crystal; space group; system; method; remark; result; observed
ZrPtS3Te; P3m1; under biaxial strain of -1% in the (0001) plane; rVV10; without LO-TO splitting; maximum zone-center phonon frequency (no LO-TO splitting) 312 cm⁻¹; -
Mg2HfZn3; P4/mmm; -; DFT-PBEsol; -; lowest zone-centre optic mode frequency (negative when imaginary) 86.79 cm⁻¹; -
Ba2CeRuO6; Fm-3m; -; DFT-HSE06; -; theoretical VBM–CBM gap 0.00 eV; -
Cd5MgSe3Te3; P3m1; -; r2SCAN+D4; -; atomic volume 31.3 Å^3/atom; -
CsRbCd2P2; P4mm; under biaxial strain of +1.6% in the (001) plane; r2SCAN+D4+SOC; -; theoretical smallest valence-to-conduction band gap at the same k-point 0.760 eV; -
Ti4CuInN2; P-6m2; -; DFT-r2SCAN; -; electrical resistivity at 300 K 61.4 uOhm cm; -
AuCu3In2; Amm2; -; r2SCAN+SOC; -; E_form -0.03 eV/atom; -
La4Co2Zn2BC; I4/mmm; -; DFT-r2SCAN; -; lowest zone-centre optic mode frequency (negative when imaginary) -52.19 cm⁻¹; -
Mg2AgAlTe4; I-42m; -; DFT-PBEsol; -; "directionally averaged hole effective mass (harmonic mean) 0.378 m0; VRH shear modulus G 13.69 GPa; polycrystalline Young's modulus (Hill) 37.06 GPa; C11 53.87 GPa; C12 36.65 GPa"; -
Sc3Ni2Zn; P4/mmm; -; DFT-PBEsol; -; "lattice parameter along the a axis 3.181 Å; length of lattice vector c 9.563 Å; ρ 5.451 g cm⁻³; average nearest-neighbor distance 2.728 Å; distance from zinc to the closest atom in its first coordination shell 2.850 Å; maximum distance from Zn to its first-shell neighbors 3.238 Å"; -
LiMg2GaS4; I-42m; -; DFT-r2SCAN; without LO-TO splitting; maximum zone-center phonon frequency (no LO-TO splitting) 356 cm⁻¹; -
YRh2Sn; I4/mmm; -; MACE-MPA-0 (machine-learned potential); "doubtful: it relaxed to a cell whose proportions differ from the given one's by over 8%; without LO-TO splitting"; maximum zone-center phonon frequency (no LO-TO splitting) 180 cm⁻¹; -
alpha-germanium telluride; R3m; ε_[1-100] = +1%, uniaxial; MN12-SX; -; theoretical VBM–CBM gap 1.31 eV; unstrained GeTe (R3m): optical gap 0.5 eV
Mg2CdSc6Ga3; Cmmm; -; DFT-PBEsol; -; E_form -0.41 eV/atom; -
SrZrP2O8; C2/m; lattice parameters set to BaZrP2O8 values; DFT-PBEsol; without LO-TO splitting; maximum zone-center phonon frequency (no LO-TO splitting) 1156 cm⁻¹; -
MnPd5P; P4/mmm; -; DFT-r2SCAN; -; magnetic moment 0.66 Bohr magnetons per atom; saturation moment per atom 0.5714 μB (anti-CeCoIn5-type tetragonal, powder, 2 K, isothermal magnetization)
Sr2OsH6; Fm-3m; -; HISS; -; atomic volume 12.1 Å^3/atom; -
BaS2; I4/mcm; -; DFT-PBEsol; -; E_form -1.46 eV/atom; -
Cu2CdGeSe3Te; Cm; -; vdW-DF3-opt2; -; E_form -0.24 eV/atom; -
TiMoCN; Pmm2; -; RPA@r2SCAN; -; E_form -0.53 eV/atom; -
Ba2Zn4AlGaGe2; Amm2; -; DFT-HSE06; -; density of states within about 0.2 eV of the Fermi energy 0.288 states/eV per atom; -
boron nitride; F-43m; ε_[111] = -1%, uniaxial; DFT-PBEsol; -; theoretical VBM–CBM gap 4.24 eV; unstrained BN (zincblende, F-43m): band gap 6.4 eV (300 K)
MoNi; Pmma; -; DFT-r2SCAN; without LO-TO splitting; maximum zone-center phonon frequency (no LO-TO splitting) 253 cm⁻¹; -
Al6PAs2Sb3; P3m1; -; SCAN+rVV10; -; E_form -0.34 eV/atom; -
PdAgAl2; P4/mmm; -; SCAN; doubtful: it includes the strain energy of another functional's geometry; E_form -0.60 eV/atom; -
Y4N2S2Se; C2/m; -; DFT-HSE06; -; "lattice parameter along the a axis 12.97 Å; lattice parameter b 3.843 Å; length of lattice vector c 10.01 Å; ρ 4.470 g cm⁻³; average nearest-neighbor distance 2.367 Å; cell angle beta (conventional cell) 128.3 °"; -
Ag2SiSe3; Imm2; -; DFT-r2SCAN; -; E_form -0.29 eV/atom; -
CuScCl4; I-4; -; DFT-HSE06; -; E_form -1.66 eV/atom; -
Al4N3P; P3m1; lattice parameters set to Ga4N3P values; r2SCAN+SOC; -; theoretical VBM–CBM gap 0.00 eV; -
Ga7N2P4As; R3m; -; DFT-r2SCAN; without LO-TO splitting; maximum zone-center phonon frequency (no LO-TO splitting) 611 cm⁻¹; -
KTlCu2Cl4; I222; -; DFT-HSE06; doubtful; E_form -1.13 eV/atom; -
4H-silver; -; +2.4% uniaxial deformation along [11-20], cell otherwise fixed; TM; -; "density of states within about 0.2 eV of the Fermi energy 0.280 states/eV per atom; mean Fermi speed 13.30 10⁵ m/s; strain-induced change in total energy 4.808 meV/atom; uniaxial tensile stress (negative in compression) 3.820 GPa"; -